At the vdW-DF2 level, C46H26Br6N8O12 [P-1] (at 1 GPa) shows a computed smallest direct gap of 1.264 eV.
According to vdW-DF, monoclinic VW2S6 [Cm] (remark: doubtful: it includes the strain energy of another functional's geometry) has a formation energy of -0.95 eV per atom.
At the SevenNet-l3i5+D3(BJ) (machine-learned potential) level, orthorhombic ordered Sn0.75Si0.25O2 [C222] shows a lowest optical phonon at the zone centre (negative if imaginary) of 67.21 cm⁻¹.
According to non-SCC DFTB (tight binding), tetragonal Si5C3 [P-4m2] (1.5 GPa) has a volume of 13.7 Å³ per atom.
At the DFT (r2SCAN) level, cubic Mg2FeH6 [Fm-3m] shows a computed smallest direct gap of 2.446 eV.
According to HSE03, orthorhombic SrCo2O3 [Cmmm] (remark: doubtful) has a magnetic moment of 0.60 μB per atom.
At the hybrid DFT (HSE06) level, Fe2CoNiGe8 [Immm] (+0.8% biaxial strain in the (010) plane) shows a density of states within about 0.4 eV of the Fermi level of 0.218 states/eV per atom, a spin polarisation near the Fermi level of 7.27 % and a largest spin moment on one atom of 1.498 μB.
As measured, unstrained MnAlGe (P4/nmm) has an ordered moment of 1.4 μB (powder, for Mn, neutron diffraction). At the DFT (PBEsol) level, Cu2Sb-type MnAlGe [P4/nmm] (+0.5% strain applied along the [100] axis) shows a density of states within about 0.2 eV of the Fermi level of 0.570 states/eV per atom, a spin polarisation near the Fermi level of -46.49 %, a largest spin moment on one atom of 1.799 μB, an energy relative to the unstrained cell of 0.115 meV/atom and a uniaxial stress, positive in tension of 0.543 GPa.
At the hybrid DFT (HSE06) level, hexagonal Nb6FeBi2 [P-62m] shows a formation energy of 0.20 eV per atom.
At the DFT (PBEsol) level, rhombohedral Ag2CuAl4 [R3m] ((0001) plane strained biaxially by -1%) (remark: doubtful) shows a density of states within about 0.2 eV of the Fermi level of 0.284 states/eV per atom.
According to rVV10, Nb2SC MAX phase [P63/mmc] has a density of states within about 0.2 eV of the Fermi level of 0.451 states/eV per atom.
At the DFT (PBEsol) level, trigonal ZnMnF6 [P312] shows a computed band gap of 1.97 eV.
At the hybrid DFT (HSE06) level, Cs2Cu2HfSe4 [P2] (C222 order with 100% unlike pairs) shows a lattice constant a of 6.017 Å, a lattice constant b of 6.016 Å, a lattice constant c of 7.891 Å, a density of 5.581 g/cm³ and a mean distance to the nearest neighbour of 2.783 Å.
At the r2SCAN0 level, C14H18Br2At2N2 [P-1] (at 1.5 GPa) shows a computed band gap of 4.08 eV.
At the r2SCAN+rVV10 level, trigonal SbI3 [P-31m] shows a bulk modulus of 12 GPa.
At the optPBE-vdW level, tetragonal Zr4GaB [P4/mcc] shows a volume of 18.6 Å³ per atom.
At the hybrid DFT (HSE06) level, monoclinic Cu2SiSe3 [P21/c] ((001) plane strained biaxially by +0.75%) shows a computed smallest direct gap of 2.063 eV.
At the hybrid DFT (HSE06) level, tetragonal ordered Hf0.5Zr0.25Ti0.25O2 [I-42m] shows a computed smallest direct gap of 5.187 eV.
According to rVV10, trigonal Co2Ga2Se5 [P-3m1] (1.5 GPa) has a magnetic moment of 0.22 μB per atom.
According to SevenNet-l3i5 (machine-learned potential), trigonal Lu2O [P-3m1] (remark: without LO-TO splitting) has a highest zone-center phonon of 365 cm⁻¹.
According to DFT (r2SCAN), tetragonal In2Cu2BiSb [P-4m2] (1 GPa) (remark: doubtful: the k-mesh, or the interpolation on it, may be too coarse) has a density of states within about 0.2 eV of the Fermi level of 0.463 states/eV per atom.
According to PET-OMat-S (machine-learned potential), rhombohedral Hf2InN [R-3m] (-1% strain applied along the [11-20] axis) has an energy relative to the unstrained cell of 1.104 meV/atom and a uniaxial stress, positive in tension of -2.064 GPa.
According to DSH, Ti2SiGeO8 [I-4m2] (on the lattice of Hf2SiGeO8) has a computed smallest direct gap of 4.758 eV.
At the DFT (PBEsol) level, tetragonal Pt5AgSi [P4/mmm] shows an elastic constant C33 of 304.1 GPa, an elastic constant C44 of 69.99 GPa, a Poisson's ratio (Hill average) of 0.363, a longitudinal speed of sound in a polycrystal of 4.344 km/s, a transverse speed of sound in a polycrystal of 2.012 km/s and an elastic Debye temperature of 271.5 K.
According to DFT (PBEsol), ZrNiGe [Pnma] (+2% uniaxial strain along [100]) has a volume of 15.4 Å³ per atom.
According to DFT (r2SCAN), trigonal KPtO6I [P312] has a shear modulus (Hill average) of 29.08 GPa, a Young's modulus (Hill average) of 75.33 GPa, an elastic constant C11 of 182.4 GPa, an elastic constant C12 of 94.10 GPa and an elastic constant C13 of 23.47 GPa.
At the PET-MAD-S 1.6 (machine-learned potential) level, orthorhombic K2LiBi [Cmcm] shows a formation energy of -0.55 eV per atom.
According to M05-2X, Rb2MgIBr3 [Immm] (at 4.5 GPa) has a computed band gap of 7.42 eV.
At the DFT (PBEsol) level, hexagonal Cs2NaP [P63/mmc] (lattice parameters set to Rb2NaP values) shows a shear modulus (Hill average) of 11.45 GPa, a Young's modulus (Hill average) of 29.63 GPa, an elastic constant C11 of 37.44 GPa, an elastic constant C12 of 19.08 GPa and an elastic constant C13 of 16.41 GPa.
According to DFT (PBEsol), Cs2InBiI6 [Fm-3m] (-3% biaxial strain in the (111) plane) has a volume of 47.4 Å³ per atom.
According to DFT (PBEsol), Cs4RbAuO2Te [P4/mmm] (on the lattice of Cs4RbAuO2Se) has a computed band gap of 1.22 eV.
At the GW (G0W0@HSE06) level, rhombohedral Ba3ZnSe4 [R-3c] shows a computed smallest direct gap of 3.169 eV and a median energy of the optical transitions of 6.965 eV.